Simulation summary

According to rVV10, S2W [R-3m] has a theoretical Eg of 0.00 eV. Experiment gives S2W (layered van der Waals crystal, P63/mmc) a band gap of 1.4 eV (300 K, ionic liquid-gated ambipolar transistor transfer curves).

At the DSH level, C10H12O8 [P-1] (1.5 GPa) shows a theoretical Eg of 6.90 eV.

At the HSE12s level, AlIn2N6Sc3 [Pm] shows a theoretical Eg of 2.58 eV.

At the GAM level, MgPd5Al2 [I4/mmm] shows a theoretical Eg of 0.00 eV.

According to PBEsol, BaMgSeSO8 [R3] (at 5 GPa) has a theoretical Eg of 4.16 eV.

At the PBEsol level, Ti2MoWAg6Al6 [Fmmm] (+2.4% uniaxial strain along [010], other dimensions held) shows a theoretical Eg of 0.00 eV.

According to HSE06, CdIn4P4S [R3m] (+2% biaxial strain in the (0001) plane) has a theoretical Eg of 1.21 eV.

At the r2SCAN0 level, C5H13N3O3 [P-1] (+2% biaxial strain in the (001) plane, other dimensions held) shows a theoretical Eg of 6.78 eV.

According to HSE12s, Au4BiSbSn2 [I-4m2] has a theoretical Eg of 0.00 eV.

At the MS0 level, YbAsO4 [I41/amd] (+3% uniaxial strain along [001]) (remark: 4f levels left out) shows a theoretical Eg of 4.45 eV.

At the vdW-DF-cx level, AlMo3 [Fm-3m] shows a theoretical Eg of 0.00 eV. Experiment gives AlMo3 (Pm-3n) a band gap of 0 eV (a metal, no gap).

At the LDA level, CdHfO3 [R-3] shows a theoretical Eg of 2.88 eV.